Computed values

When BaLaI₄ (barium lanthanum iodide) in C2/c is calculated with r2SCAN, the V/N is 42.2 Å³/atom. In the lab, it shows a volume of 40.71 Å³/atom (diffraction).

When TlRuO₃ (thallium ruthenium oxide) in P-31m is calculated with r2SCAN, the V/N is 22.2 Å³/atom.

When LaI3 in P63/m is calculated with PBEsol, the V/N is 38.0 Å³/atom.

When YFe₄B₈ (yttrium iron boride) in Fmmm is calculated with r2SCAN, the V/N is 9.2 Å³/atom.

We ran PBE on RbCrO2 in R-3m and found that its V/N is 13.2 Å³/atom.

When EuPdSb (europium palladium antimonide) in Pnma is calculated with r2SCAN, the V/N is 23.8 Å³/atom.

When IrSn intermetallic in P2₁3 is calculated with PBE, the V/N is 17.9 Å³/atom. As measured, IrSn (P63/mmc) has a volume of 19.05 Å³/atom (diffraction).

We ran r2SCAN on RbCd₃RhO₅ (rubidium cadmium rhodium oxide) in R3m (no spin) and found that its V/N is 13.6 Å³/atom.

When HfV₂S₄ (hafnium vanadium sulfide) in P2₁2₁2 is calculated with r2SCAN, the V/N is 18.2 Å³/atom.

When Rb2SmScTe4 in R-3m is calculated with PBEsol, the V/N is 35.0 Å³/atom.

We ran r2SCAN on Pd2Tl2Pb13 in I4/m and found that its V/N is 29.1 Å³/atom.

We ran r2SCAN+U on Na₂CrH₂F₈ in C2/m and found that its V/N is 10.8 Å³/atom.